Calculated properties

[r²SCAN+rVV10 with HSE06 band edges] trigonal Ti2O(0001)/hexagonal Li3P(0001), fit 3 (remark: this method failed a lab check: a barrier's change between two metals on one substrate): Schottky barrier height for electrons = -0.333 eV, Schottky barrier height for holes = 1.62 eV
[r²SCAN+rVV10 with HSE06 band edges] orthorhombic Bi2SiO5(100)/monoclinic Y2MoO6(100) heterostructure: VBO (Bi2SiO5 relative to Y2MoO6) = -0.460 eV, CBO (Bi2SiO5 relative to Y2MoO6) = -0.0537 eV
[r²SCAN+rVV10 with HSE06 band edges] face-centered cubic Pt(111)/NaCl-type LuN(100) (remark: this method failed a lab check: a barrier's change between two metals on one substrate): Schottky barrier height for electrons = 0.380 eV, Schottky barrier height for holes = 0.684 eV
[r²SCAN+rVV10 with HSE06 band edges] Mo0.5W0.5Te2/WS2 heterobilayer: CBO (Mo0.5W0.5Te2 relative to WS2) = 0.151 eV
[DFT (r2SCAN)] Cs3ScNb2O8 (space group P-3m1), (0001) surface (remark: may be polar): specific surface energy = 0.6 J m⁻²
[r²SCAN+rVV10 with HSE06 band edges] monoclinic BiVO4(110)/monoclinic GdNbO4(110) heterostructure, fit 2 (remark: 4f levels left out): VBO (BiVO4 relative to GdNbO4) = 0.972 eV, CBO (BiVO4 relative to GdNbO4) = -1.08 eV
[DFT (r2SCAN)] Ag1 Nb1 Te6 Ti2(301) (space group C2/m, no. 12): specific surface energy = 0.2 J m⁻²
[r²SCAN+rVV10] Fe(110)/Mo2C(111) (ζ-Fe2N structure) interface: ideal work of separation = 4.06 J m⁻², effective work of adhesion min(W_sep, 2γ_metal) = 4.06 J m⁻², θc = 64.6 deg, interfacial separation = 1.48 Å
[r²SCAN+rVV10] cubic HfB12(100) grown on cubic MgS(100) (remark: this method failed a lab check: work of separation): ideal work of separation = 1.07 J m⁻²
[DFT (r2SCAN)] Al1 La1 O6 Sc1 Y1 (space group P21, no. 4): volume = 12 Å³/atom
[DFT (r2SCAN)] Ti15C8 (space group Cm): compression modulus = 158 GPa
[r²SCAN+rVV10] P63/mcm Ti5Si3(0001) on Fm-3m CdF2(111) (remark: this method failed a lab check: work of separation): ideal work of separation = 2.00 J m⁻²
[DFT (r2SCAN)] rock-salt hafnium(III) nitride: epitaxial strain on ZnO(0001) at the optimal symmetry-conserving lattice match = 1.1 %, minimum coincidence cell area A_min on ZnO(0001) for misfit up to 2% = 9.00 Å², lattice mismatch strain with ZnO(0001) for the best simple match that retains symmetry = 1.1 %, misfit strain for the best simple lattice match to ZnO(0001) = 1.1 %
[DFT (r2SCAN)] ordered BaHf0.5Ti0.5O3 (space group Fm-3m, no. 225): calculated density = 7.29 g/cc, ΔE vs. competing phases = 5 meV per atom, cohesion energy = 6.74 eV atom⁻¹
[HSE06 + spin-orbit coupling] InAs/In0.125Al0.6875Ga0.1875As0.4375Sb0.5625 interface, pseudomorphic on InP(001): CBO (In0.125Al0.6875Ga0.1875As0.4375Sb0.5625 relative to InAs) = 1.18 eV, VBO (InAs relative to In0.125Al0.6875Ga0.1875As0.4375Sb0.5625) = -0.0622 eV, calculated band gap Eg of InAs = 0.319 eV, calculated band gap Eg of In0.125Al0.6875Ga0.1875As0.4375Sb0.5625 = 1.43 eV
[r²SCAN+rVV10 with HSE06 band edges] cubic SrTiO3(100)/PbFCl-type LaSF(001) heterostructure: VBO (SrTiO3 relative to LaSF) = -0.133 eV, CBO (SrTiO3 relative to LaSF) = 0.849 eV
[r²SCAN+rVV10 with HSE06 band edges] Fm-3m Al(110) on C2/m Ga2O3(100), fit 2 (remark: this method failed a lab check: a barrier's change between two metals on one substrate): Schottky barrier height for electrons = -0.152 eV, Schottky barrier height for holes = 4.32 eV
[r²SCAN+rVV10] Pca21 HfO2(110) on F-43m AlAs(110): ideal work of separation = 1.33 J m⁻², minimum distance across the interface d_min = 1.79 Å, interface dipole (ID) = -2.47 eV
[r²SCAN+rVV10] bcc Cs(110) grown on hexagonal ZrB2(10-11): ideal work of separation = 0.841 J m⁻², minimum distance across the interface d_min = 3.23 Å, ΔΦ (Cs relative to ZrB2) = -2.00 eV
[DFT (r2SCAN)] Dy1 Ge2 Ni1 (space group Immm, no. 71): volume = 17 Å³/atom; vs experimental value: volume 18.22 Å³/atom (293 K, diffraction)
[DFT (r2SCAN)] Pa2 Si1 (space group P6222, no. 180): volume = 22 Å³/atom
[r²SCAN+rVV10] tetragonal GeO2(110) grown on trigonal BaZnO2(01-12): ideal work of separation = 1.71 J m⁻², minimum distance across the interface d_min = 1.78 Å, interface dipole (ID) = 2.42 eV
[r²SCAN, harmonic] Bi2 Ca4 O9 (space group P-3c1, no. 165): r2SCAN frequency of the lowest optical mode at Γ (negative values denote imaginary frequencies) = 65 1/cm, max. phonon frequency at q = 0 (r2SCAN, without NAC) = 604 1/cm, lowest r2SCAN phonon frequency at zone-boundary points q = G/2 (negative if imaginary) = 33 1/cm, most negative vibrational frequency with the r2SCAN meta-GGA (0 if all frequencies are real) = 0 1/cm, highest frequency in the r²SCAN phonon dispersion = 611 1/cm, r²SCAN mean phonon frequency = 313 1/cm
[r²SCAN+rVV10 with HSE06 band edges] rhombohedral CaPdF6(01-12)/rhombohedral InF3(01-12) heterostructure: VBO (CaPdF6 relative to InF3) = 0.786 eV, CBO (CaPdF6 relative to InF3) = -1.22 eV